Calculated properties

BaIn2O4 (space group P6322, hexagonal) was studied in MACE-MPA-0 (machine-learned potential), where its average volume per atom equals 20.2 Å^3/atom. Experiment gives BaIn2O4 (P21/c) a volume of 14.68 Å³/atom (diffraction).
Within PBEsol, TiTaZn2 (space group P4/mmm) is found to have an average volume per atom of 15.1 Å^3/atom.
Au2Ti3 (space group I4/mmm, tetragonal) was studied in HSE12, where its density of states N(E) averaged over approximately E_F ± 0.2 eV equals 0.681 states/eV per atom.
Within HSE06, H2HfSe (space group Pmn21, orthorhombic) (+1% uniaxial deformation along [100]) is found to have a theoretical energy gap of 0.60 eV.
Within r2SCAN, L12 AgPt3 (space group Pm-3m, cubic) (+2% uniaxial deformation along [110]) is found to have a density of states N(E) averaged over approximately E_F ± 0.2 eV of 0.882 states/eV per atom, an average Fermi velocity of 4.307 10⁵ m/s, a strain energy E_s of 3.059 meV/atom and a uniaxial stress (tension positive) of 2.784 GPa.
HK3S (space group Pm-3m, cubic) was studied in PBEsol, where its total (electronic + ionic) dielectric constant equals 26.9.
Within r2SCAN, Pb4SSe2Te (space group P4/mmm, tetragonal) (-1% equibiaxial strain in (001)) is found to have an a-axis lattice constant of 4.366 angstrom, a c of 12.46 angstrom, a volumetric mass density of 8.015 g/cm³, an average nearest-neighbor distance of 3.032 angstrom, a distance from tellurium to the closest atom in its first coordination shell of 3.087 angstrom and a longest Te bond length in the first coordination shell of 3.271 angstrom.
Within PBEsol, AgCaInZn (space group F-43m, cubic) is found to have a lowest optical phonon frequency at Γ (imaginary shown as negative) of 89.97 cm-1.
Cd4MgO5 (space group I-4, tetragonal) was studied in PBEsol, where its lowest optical phonon frequency at Γ (imaginary shown as negative) equals 77.21 cm-1, its lattice thermal conductivity at room temperature, averaged over x, y and z equals 7.461 W/m-K, its phonon thermal conductivity κ_ph in the plane normal to c at room temperature equals 7.733 W/m-K and its average lattice thermal conductivity of the isotopically pure crystal at room temperature equals 7.624 W/m-K.
Within PBEsol+DMFT, Zr2WTi3 (space group R-3m) is found to have a largest long-lived d-shell local moment in the paramagnetic state of 0.209 Bohr magnetons, a max. instantaneous d moment of 1.635 Bohr magnetons and a quasiparticle mass enhancement 1/Z of 1.108.
CGe13 (space group I-4m2, tetragonal) (+2% equibiaxial strain in (001)) was studied in PBEsol, where its average volume per atom equals 21.5 Å^3/atom.
BiSbTe3 (space group P2/m) was studied in PET-OMAD-S+D3(BJ) (machine-learned potential) (remark: without LO-TO splitting), where its highest Γ-point phonon frequency equals 153 cm-1. Measurements on BiSbTe3 (alloy, R-3m) find a highest zone-centre phonon of 155.5 cm⁻¹ (Raman).
Within HSE12s, BaCu2SiSe2Te2 (space group C2) (remark: without LO-TO splitting) is found to have a highest Γ-point phonon frequency of 421 cm-1.
Within HSE06+D3(BJ), Bi2O4Sr (space group C2/m, monoclinic) is found to have a theoretical smallest direct gap of 3.819 eV.
Within PBEsol, MgO6V2 (space group C2/m, monoclinic) is found to have an elastic Debye temperature θ_D of 411.3 K.
BaAu (space group P63/mmc) was studied in PBEsol, where its formation energy equals -0.60 eV per atom.